First-principles data

According to TM, ditantalum pentoxide (space group Pmmn) has a calculated minimum direct band gap of 3.239 eV. Measurements on Ta2O5 (Amm2) find a band gap of 4.0 eV (powder, diffuse reflectance).
At the Tersoff (force field) level, BeO (space group I4/m) shows an average volume per atom of 9.3 Å^3/atom. As measured, BeO (P63mc) has a volume of 6.90 Å³/atom (diffraction).
According to PET-OMAD-S (machine-learned potential), Mo1 Ru5 (space group P$\bar{6}$2m) has an average volume per atom of 13.6 Å^3/atom.
According to r2SCAN meta-GGA, In1 Ni2 Sn1 (space group P4/mmm) has an average volume per atom of 15.3 Å^3/atom.